Computed values

We ran DFT-PBEsol on Si5C3Ge2 [I-4m2, No. 119] (+0.8% biaxial strain in the (001) plane) and found that its electronic density of states near the Fermi level (within about 0.2 eV) is 0.203 states/eV per atom and its ⟨σ_∥⟩ (tension positive) is 1.431 GPa.

When GeSi5C5Sn [R3, No. 146] (+2% biaxial strain in the (0001) plane, other dimensions held) is calculated with DFT-PBE (remark: without LO-TO splitting), the highest Γ-point phonon frequency is 725 1/cm.

When TiSi2C2Sn [P3m1, No. 156] is calculated with rev-vdW-DF2, the E_f is 0.1 eV atom⁻¹.

When Pb2BiTaO6 [P4/mmm] is calculated with DFT-r2SCAN, the electronic density of states near the Fermi level (within about 0.2 eV) is 0.162 states/eV per atom.

When cubic ZnS (-1% biaxial strain in the (111) plane) is calculated with DFT-r2SCAN, the average volume per atom is 19 Å³/atom. In experiments on unstrained ZnS (F-43m), the volume is 20.51 Å³/atom (diffraction).

When PtNi3Ge4 [Pm, No. 6] is calculated with DFT-PBE, the average volume per atom is 15 Å³/atom.

We ran spline MEAM (force field) on diamond cubic Si and found that its E − E_lonsdaleite is 5.17 meV atom⁻¹.

When Mn2OS [R-3m, No. 166] is calculated with DFT-PBEsol, the calculated minimum direct band gap is 0.959 eV.

We ran DFT-r2SCAN on cubic perovskite CsGeBr3 and found that its average volume per atom is 34 Å³/atom.

We ran DFT-PBEsol on Sr2TiSnO6 [Fm-3m, No. 225] (remark: doubtful) and found that its m_e* is 2.89 m_e.

When WAlN2 [P3m1, No. 156] is calculated with AM05, the E_f is -0.8 eV atom⁻¹.

When hafnon (HfSiO4) (+3.6% uniaxial strain along [100]) is calculated with PET-MAD-S 1.6 (machine-learned potential), the average volume per atom is 11 Å³/atom. Experiment gives unstrained HfSiO4 (I41/amd) a volume of 10.73 Å³/atom (diffraction).

We ran DFT-PBE on HfSiC2 [R3m, No. 160] (+2.25% biaxial strain in the (0001) plane, other dimensions held) and found that its lowest zone-centre optic mode frequency (negative when imaginary) is 141.0 1/cm, its ε_∞ (isotropic average) is 11.53 and its zero-frequency electronic refractive index (directional average) is 3.395.

We ran DFT-PBEsol on YScInN3 [P3m1] (+1.6% biaxial strain in the (10-10) plane, other dimensions held) and found that its ε(0) is 55.

When Sn2CSi5 [Cmm2, No. 35] is calculated with PET-OMAD-S (machine-learned potential), the average volume per atom is 20 Å³/atom.

When ordered WS0.25Se1.75 [P3m1, No. 156] (+3.6% uniaxial strain along [1-100]) is calculated with TASK, the calculated minimum direct band gap is 0.987 eV.

When La8Te [P-62m, No. 189] (+4.5% biaxial strain in the (11-20) plane) is calculated with rev-vdW-DF2, the electronic density of states near the Fermi level (within about 0.2 eV) is 1.385 states/eV per atom.

We ran DFT-PBE on ordered Si0.5Ge0.5 [Ama2, No. 40] (+4.5% shear strain between [001] and [010]) and found that its strain energy E_s is 9.143 meV atom⁻¹ and its τ is 2.915 GPa.

When ordered ScTaAl1.5Ga0.5Si2 [C2, No. 5] (-1% biaxial strain in the (001) plane) is calculated with DFT-r2SCAN, the electronic density of states near the Fermi level (within about 0.4 eV) is 0.588 states/eV per atom.

We ran DFT-PBE on NaFe4Sb12 skutterudite (+1.5% biaxial strain in the (001) plane) and found that its electronic density of states near the Fermi level (within about 0.4 eV) is 0.642 states/eV per atom, its spin polarisation in the vicinity of the Fermi level is -68.71 %, its maximum local spin moment is 0.863 μ_B, its strain energy E_s is 5.757 meV atom⁻¹ and its ⟨σ_∥⟩ (tension positive) is 2.636 GPa. Experiment gives unstrained NaFe4Sb12 (Im-3) an ordered moment of 0.25 μB (for Fe).

We ran DFT-PBEsol on KMnSb [P4/nmm, No. 129] and found that its K_0 is 25 GPa.

When MoVS4 [P-6m2, No. 187] is calculated with MS2, the calculated energy gap is 0.0 eV.

When A15 V3Si [Pm-3n, No. 223] (+0.5% biaxial strain in the (111) plane) is calculated with DFT-PBEsol (remark: without LO-TO splitting), the highest Γ-point phonon frequency is 351 1/cm.

We ran r2SCAN+D3(BJ) on GeO2 [P6422] and found that its calculated energy gap is 3.6 eV. Experimentally, GeO2 (rutile, P42/mnm) has a band gap of 4.68 eV (10 K, optical absorption).

When TiCO4 [Cmmm, No. 65] is calculated with SevenNet-0 (machine-learned potential), the average volume per atom is 8 Å³/atom.

When GaSBr [Pmmn, No. 59] is calculated with PBE+D3(BJ), the K_0 is 27 GPa.

We ran PBE+U on a sheet of NiSnO2Cl2 (+1.5% uniaxial strain along a shortest lattice vector, other dimensions held) and found that its net magnetic moment μ is 0.3 μB/atom.

When FeCoMnNi [Pmmm, No. 47] (+1% uniaxial strain along [100]) is calculated with PET-OMat-S (machine-learned potential), the average volume per atom is 11 Å³/atom.

When SnHgSeTe [Pmm2, No. 25] (-2% uniaxial strain along [001]) is calculated with DFT-r2SCAN, the average volume per atom is 29 Å³/atom.

We ran DFT-PBE on Ag2In [P6_3/mmc, No. 194] and found that its average volume per atom is 20 Å³/atom.

We ran CHGNet 0.3.0 (machine-learned potential) on orthorhombic perovskite CaMnO3 (remark: not the ground state) and found that its average volume per atom is 11 Å³/atom.

We ran optB88-vdW on ordered Ta0.2Nb0.8C [P-6m2, No. 187] (on the lattice of TaNb4N5) and found that its electronic density of states near the Fermi level (within about 0.2 eV) is 0.734 states/eV per atom.